{"formula": "ZrRuPtSi2", "sg": "I-4m2", "xc": "WC", "DOS near E_F (about ±0.2 eV) [states/eV per atom]": 0.382}
{"formula": "Na", "sg": "P63/mmc", "xc": "LDA", "remark": "without LO-TO splitting", "ω_max(Γ) [cm^-1]": 133}
{"formula": "zinc-blende ZnSe", "sg": "F-43m", "measured": "highest zone-centre phonon 207 cm⁻¹ (zincblende, Raman scattering)", "xc": "PBE", "remark": "without LO-TO splitting", "ω_max(Γ) [cm^-1]": 196}
{"formula": "tetragonal zirconium oxide (ZrO2)", "sg": "P42/nmc", "case": "+1% (001) biaxial strain", "measured": "unstrained ZrO2 (tetragonal, P42/nmc): band gap 5.8 eV", "xc": "HSE06@PBE", "calculated E_gap [eV]": 5.88}
{"formula": "rhombohedral TlNaO2", "sg": "R-3m", "case": "-3% (0001) biaxial strain", "xc": "PBEsol+D3(BJ)", "strain energy per atom [meV/atom]": 16.62, "average in-plane normal stress (+ tensile, − compressive) [GPa]": -6.955}
{"formula": "2H-SnS2", "sg": "P-3m1", "case": "at 1 GPa", "measured": "SnS2 (berndtite, P-3m1): bulk modulus 29 GPa (single crystal, linear P-V fit to 5 GPa, static compression)", "xc": "PBE+D3(BJ)", "incompressibility [GPa]": 45}
{"formula": "cubic Al3TiRu4", "sg": "Im-3m", "xc": "r2SCAN", "DOS near E_F (about ±0.4 eV) [states/eV per atom]": 0.599, "energy relative to the composition-weighted average of RuAl and RuTi in their Pm-3m forms [meV/atom]": -37.42}
{"formula": "tetragonal TlCuTe2", "sg": "I-42d", "xc": "PBEsol", "remark": "without LO-TO splitting", "ω_max(Γ) [cm^-1]": 182}
{"formula": "Au2S", "sg": "Pn-3m", "xc": "rSCAN", "hole conductivity effective mass (directional harmonic mean) [m0]": 0.487}
{"formula": "trigonal carborundum (SiC)", "sg": "P3m1", "measured": "SiC (phase not stated): electron mass 0.6 m_e", "xc": "PBEsol", "conduction-band effective mass [m0]": 0.35}
{"formula": "β-cristobalite silicon(IV) oxide", "sg": "I-42d", "case": "uniaxial [001] strain of +2%", "measured": "SiO2 (amorphous): electron mass 0.5 m_e (film, tunnelling effective mass, thermally grown thin oxide, Fowler-Nordheim tunnelling)", "xc": "WC", "conduction-band effective mass [m0]": 0.56}
{"formula": "orthorhombic Pt2Mo", "sg": "Immm", "xc": "BLYP", "DOS near E_F (about ±0.2 eV) [states/eV per atom]": 0.635, "Fermi-surface average of v_F [10⁵ m/s]": 5.232}
{"formula": "rhombohedral Sn2Li5", "sg": "R-3m", "measured": "volume 18.37 Å³/atom (diffraction)", "xc": "PBEsol", "average volume per atom [A^3/atom]": 17.6}
{"formula": "rhombohedral zinc silicon nitride (ZnSiN2)", "sg": "R3m", "case": "ε_biax = +1.5% in the (0001) plane, all other strains zero", "xc": "SevenNet-l3i5+D3(BJ) (machine-learned potential)", "strain energy per atom [meV/atom]": 6.788, "average in-plane normal stress (+ tensile, − compressive) [GPa]": 6.730}
{"formula": "wurtzite germanium carbide", "case": "at 3 GPa", "xc": "PBEsol", "frequency of the lowest Γ-point optical mode (negative values denote imaginary frequencies) [cm^-1]": 149.5, "average κ_L at 300 K [W m⁻¹ K⁻¹]": 272.4, "κ_L perpendicular to c at 300 K [W m⁻¹ K⁻¹]": 277.3, "κ_L along the c axis at 300 K [W m⁻¹ K⁻¹]": 262.7, "mean κ_lat of the monoisotopic crystal at T = 300 K [W m⁻¹ K⁻¹]": 896.6}
{"formula": "B2 cobalt monoaluminide", "measured": "Debye temperature 630 K (calorimetric, adiabatic low-temperature calorimetry)", "xc": "PBEsol", "maximum zone-centre phonon frequency ω_max of the modelled cell [cm^-1]": 399.9, "Voigt-Reuss-Hill Poisson ratio ν_VRH": 0.237, "aggregate compressional wave velocity V_P [km s⁻¹]": 7.525, "polycrystalline transverse sound velocity [km s⁻¹]": 4.418, "Θ_D (elastic) [K]": 650.9}